Simulation summary

DFT (PBEsol) run on ordered AlAs0.5Sb0.5 (space group R3m, no. 160), (11-20) surface, d_slab = 10.4 Å finished: electron affinity (EA) = 4.6 eV
DFT (PBEsol) run on alpha-NiS (space group P6_3/mmc, no. 194) finished: a = 3.406 Å, unit-cell edge length c = 5.078 Å, D_calc = 5.910 g cm⁻³, average nearest-neighbour interatomic distance = 2.340 Å, separation of the closest pair of atoms = 2.340 Å; vs observed: a = 3.43, c = 5.34 Å (NiAs type, high-temperature form), density = 5.5 g/cm³ (NiAs type)
DFT (PBE) run on FeB-type YPt (space group Pnma), (010) surface, 6.7 Å film finished: workfunction = 3.7 eV
DFT (PBE) run on NiAs-type RhBi (space group P6_3/mmc, no. 194) finished: calculated energy band gap = 0.0 eV; vs observed: band gap = 0 eV (B8_1, a metal, no gap)
LAK run on Mg2CdZn3O6 (space group P3m1, no. 156), N(O) defect (site 3 of 6), 1 in every 18 substituted finished: calculated largest energy gap near the Fermi level = 0.957 eV, calculated HOMO-LUMO gap = 0.000 eV
SevenNet-0 (machine-learned potential) run on ordered Al0.25In0.75P (space group P-43m, no. 215) finished: vt (polycrystal) = 2.627 km/s, Debye temperature from elastic constants = 299.0 K
DFT (PBE) run on CsPbBr3 (space group I4/mcm), (100) surface, 16.6 Å film finished: ionization potential = 5.9 eV; vs observed: CsPbBr3 (perovskite, Pnma): ionisation energy = 5.5 eV (film, ultraviolet photoelectron spectroscopy)
DFT (PBEsol) run on ordered W0.4Mo0.6 (space group C2/m, no. 12), (100) surface, d_slab = 12.8 Å finished: specific surface energy = 3.4 J m-2
r2SCAN meta-GGA run on GaAl2As3 (space group P3m1), neutral Al vacancy (site 2 of 2), 24-atom cell finished: calculated largest energy gap near the Fermi level = 1.306 eV, calculated HOMO-LUMO gap = 0.000 eV
r2SCAN meta-GGA run on Ta2F (space group Fmmm, no. 69) finished: a = 3.373 Å, unit-cell parameter b = 4.312 Å, unit-cell edge length c = 13.17 Å
DFT (PBEsol) run on ScTi3N4 (space group Cmmm, no. 65), C(N) defect (next to 1 Sc and 5 Ti), 6.25% C-doped finished: electronic density of states near the Fermi level (within about 0.4 eV) = 0.353 states/eV per atom
r²SCAN+D3(BJ) run on ScHO2 (space group Cmc2_1, no. 36) (remark: doubtful) finished: CBM effective mass = 1.72 m0
LDA (VWN) run on BAs (space group P63/mmc), sheet, 1 layer finished: calculated energy band gap = 0.8 eV; vs observed: bulk BAs (cubic, F-43m): band gap = 1.81 eV
PET-MAD-S 1.6+D3(BJ) (machine-learned potential) run on MgZn4S4Se (space group R3m), (11-20) surface, 5.9 Å film finished: specific surface energy = 0.7 J m-2
PBEsol+D3(BJ) run on Cd4TeS3 (space group P-43m) finished: bulk elastic modulus = 60 GPa
DFT (PBEsol) run on Cu2As (space group P4/nmm), (100) surface, 9.4 Å film finished: workfunction = 4.9 eV
rSCAN run on Al2NP (space group R3m, no. 160), (11-20) surface, d_slab = 6.9 Å (remark: doubtful: it includes the strain energy of another functional's geometry) finished: specific surface energy = 0.6 J m-2
DFT-LDA run on ScInGaAlN4 (space group P2/m, no. 10), Sc(In)[0] defect, 32-atom simulation cell, with respect to the elemental phases (remark: doubtful: it includes the strain energy of another functional's geometry) finished: E_form = -4.7 eV
DFT (PBEsol) run on ordered CdS0.1Se0.9 (space group P1, no. 1), Se(i)[0] defect, 40-atom simulation cell, with respect to the elemental phases finished: E_form = 1.5 eV
r2SCAN meta-GGA run on cubic Laves phase YRh2, V(Y)[0] defect, 24-atom supercell finished: electronic density of states near the Fermi level (within about 0.4 eV) = 0.707 states/eV per atom
DFT (PBE) run on InAl3Ga2N6 (space group Pm, no. 6) finished: CBM effective mass = 0.21 m0
DFT (PBE) run on TiGeSi (space group C2/c), (001) surface, 10.8 Å film finished: workfunction = 3.9 eV
DFT (PBE) run on ScCu2 (space group I4/mmm, no. 139), Ag(Cu) defect, 1 in every 18 substituted finished: electronic density of states near the Fermi level (within about 0.4 eV) = 0.406 states/eV per atom
r2SCAN meta-GGA run on Ti2RuCu (space group P4/mmm, no. 123), (110) surface, d_slab = 4.3 Å finished: average nearest-neighbour interatomic distance = 2.487 Å, film thickness (nucleus to nucleus) = 2.162 Å, separation of the closest pair of atoms = 2.474 Å